Computed values

Cu1 Ga4 Rh3 Sr2 (P4̄m2), neutral Ga antisite on the Rh site (5-fold site), 30-atom cell, from the pure elements; hybrid DFT (HSE06) (remark: doubtful: it includes the strain energy of another functional's geometry); formation energy: 1.06 eV
Ge2STe (Pmc21); r2SCAN+rVV10 (remark: doubtful); mean electron effective mass: 0.22 electron masses
La1 Zn4 (Cmcm); DFT (r2SCAN); formation energy: -0.37 eV per atom [measured: formation enthalpy -162 kJ/mol (give or take 0.031, at 298 K, by solution calorimetry in tin)]
Ag3 Ga2 La1 O6 (C2/m); DFT (r2SCAN); bulk modulus: 126 GPa
CaAg2GeS4 (I222), (100) surface, 6.8 Å film; MACE-MPA-0+D3(BJ) (machine-learned potential); surface energy: 0.39 J/m²
Au1 Cu3 O8 Rb4 (Cm); PBEsol+U+D3(BJ) (remark: doubtful: it includes the strain energy of another functional's geometry); energy of mixing from RbCuO2 and RbAuO2 in the Cmcm structure: 5.422 meV/atom
Cu1 Sc5 Zn4 (P4/mmm); DFT-PBEsol; density of states within about 0.4 eV of the Fermi level: 0.875 states/eV per atom
Cu3 Sn1 (P6₃/mmc); DFT (LDA); density of states within about 0.4 eV of the Fermi level: 0.259 states/eV per atom
ordered ZrS₀.₅Se₁.₅ (Pmn2₁), 2D form, 1 layer; rVV10; formation energy: -1.31 eV per atom
Mo3 Ta1 W4 (Pmmm), neutral Mo antisite on the Ta site, 32-atom cell; DFT (r2SCAN); mean outward shift of the defect site's first shell of neighbours: -0.021 Å; largest shift of a host atom: 0.021 Å
C1 P2 Sc4 (Pbam), (0 1 0) facet, 10.3 Å film; hybrid DFT (HSE06); theoretical band gap: 0.00 eV
C3 Si1 Ta1 W1 (Cm); DFT (r2SCAN); bulk modulus: 233 GPa
ordered PbS₀.₂₅Se₀.₅Te₀.₂₅ (Cmmm), neutral Pb antisite on the Te site, 32-atom cell; HISS; theoretical gap between filled and empty levels: 0.000 eV; net spin moment of the cell: 2 μB; largest spin moment on one atom: 0.601 μB
Mn1 Rh4 Ti5 (P4/mmm), (1 1 0) facet, 4.2 Å film; DFT (r2SCAN) (remark: doubtful); density of states within about 0.2 eV of the Fermi level: 0.898 states/eV per atom
Bi1 Ir1 Sc1 (F4̄3m); PET-OMAD-S (machine-learned potential); lowest optical phonon at the zone centre (negative if imaginary): 125.5 cm⁻¹
Ni1 Pt4 V3 (Pmmm), neutral vanadium antisite on the Ni site, 32-atom cell; hybrid DFT (HSE06); density of states within about 0.4 eV of the Fermi level: 0.571 states/eV per atom
Rh2 Sb1 (Pnma), neutral Sb vacancy defect, 24-atom cell, Rh-rich; DFT (r2SCAN); formation energy: 2.40 eV
AlB2 (P6/mmm), Zn substituting for Al, 1 in 8; SCAN; density of states within about 0.4 eV of the Fermi level: 0.126 states/eV per atom
Cs2BaCd2Te4 (C2/m), (010) surface, 7.1 Å film; PBEsol+D3(BJ); electron affinity: 2.39 eV
Cu3 Sb1 Se1 Te3 (Cm); SG4; density of states within about 0.4 eV of the Fermi level: 0.404 states/eV per atom
Cu2 Ga1 Ni1 Sc4 (R3̄m), neutral Ni antisite on the Ga site, 32-atom cell; r2SCAN+rVV10; density of states within about 0.4 eV of the Fermi level: 0.638 states/eV per atom
ordered Sn₀.₅Si₀.₃₇₅Ge₀.₁₂₅ (P3m1); DFT (r2SCAN); density: 4.773 g/cm³; mean distance to the nearest neighbour: 2.492 Å; lattice constant a: 4.265 Å; lattice constant c: 13.95 Å; mean distance from Ge to its 4 nearest neighbours: 2.570 Å; mean distance from Si to its 4 nearest neighbours: 2.548 Å
Ni1 O6 Y2 Zn1 (R3̄), (112̄0) facet, 10.9 Å film; DFT (r2SCAN); ionization potential: 6.56 eV
BaPdSi3 (I4mm), Bi substituting for Si (5-fold site), 1 in 15; HSE12s; density of states within about 0.4 eV of the Fermi level: 0.291 states/eV per atom
Cu1 Ni2 Ti1 (Pmmn), (1 0 0) facet, 6.3 Å film; optPBE-vdW (remark: doubtful: it includes the strain energy of another functional's geometry); surface energy: 1.89 J/m²
Al2 Co2 Ge1 (P3̄m1), neutral Co self-interstitial, 30-atom cell, from the pure elements; DFT-PBEsol; formation energy: -0.96 eV
Ca2 Ga1 Pt4 Zn3 (P4̄m2); rev-vdW-DF2; density of states within about 0.4 eV of the Fermi level: 0.332 states/eV per atom
La2NiZnO6 (C2/m), neutral O vacancy (5-fold site), 40-atom cell; DFT (r2SCAN); mean outward shift of the defect site's first shell of neighbours: 0.055 Å; largest shift of a host atom: 0.152 Å
ordered GaP₀.₇₅Sb₀.₂₅ (P3m1), neutral P self-interstitial, 32-atom cell, from the pure elements; PET-OMat-S+D3(BJ) (machine-learned potential); formation energy: 1.88 eV
La1 Pd1 Si1 (P6₃/mmc); r2SCAN+SOC; density of states within about 0.4 eV of the Fermi level: 0.721 states/eV per atom
Ta2Ru5As (Pbam), Nb substituting for Ta, 1 in 8; DFT (LDA); density of states within about 0.4 eV of the Fermi level: 0.512 states/eV per atom
Fe1 Pt2 (I4/mmm), (1 0 1) facet, 13.2 Å film; MS1; net magnetic moment: 1.29 μB per atom